DFT results

| crystal | symmetry | case | method | remark | result | lab value |
|---|---|---|---|---|---|---|
| strontium calcium zirconium oxide (Sr<sub>2</sub>CaZr<sub>2</sub>O<sub>7</sub>) | I4mm | - | DFT-PBE | - | mean electron mass 0.54 electron masses | - |
| Fe<sub>5</sub>Pt<sub>3</sub>Ni<sub>4</sub> intermetallic | Pm | -2.4% (001) biaxial strain | MACE-MPA-0 (machine-learned potential) | - | energy relative to the unstrained cell 16.25 meV/atom; mean in-plane stress, positive in tension -8.659 GPa | - |
| BeBr<sub>2</sub> (beryllium bromide) | Ibam | - | PBE+D3(BJ) | without LO-TO splitting | top optical phonon 590 cm⁻¹ | highest zone-centre phonon = 585 cm⁻¹ (powder, Raman spectroscopy) |
| tin mercury selenide (Sn<sub>3</sub>HgSe<sub>4</sub>) | R-3m | - | MACE-MPA-0 (machine-learned potential) | - | energy of formation -0.4 eV per atom | - |